Calculated properties

Calculations on a (001) slab of SiO2 (about 9 Å thick, with tellurium in place of the outermost oxygen) with HSEsol yield an electron affinity of 3.89 eV. With PBEsol, we obtain for CoAl3(11-20) (R-3m, #166) (8.4 Å slab) a net moment of 0.18 μB per atom. Calculations on Tl2In2IClBr2 (P4mm, #99) with LDA yield a volume of 29.5 Å³ per atom. With PBE, we obtain for TaNb4N5 (P-6m2, #187) a density of states within about 0.4 eV of the Fermi level of 0.118 states/eV per atom. With r2SCAN, we obtain for an atomically thin sheet of CdI2-type PtSe2 (3L) (remark: doubtful: it includes the strain energy of another functional's geometry) a cleavage energy of -0.07 J/m². As measured, bulk MgSnN2 (alloy, Fm-3m) has a band gap of 2.3 eV. Calculations on MgSnN2(11-20) (P3m1, #156) (5.2 Å slab) with HSE03 yield a theoretical band gap of 0.88 eV. With PBE, we obtain for a (0001) slab of LiNbO3 (about 9 Å thick, with sodium in place of the outermost lithium) an ionization potential of 4.81 eV. With optB86b-vdW, we obtain for a neutral missing Se atom (v_Se) in MoSSe (P-6m2, #187) (supercell size: 24 atoms, reference: pure elements) (remark: doubtful: it includes the strain energy of another functional's geometry) a defect formation energy of 2.76 eV.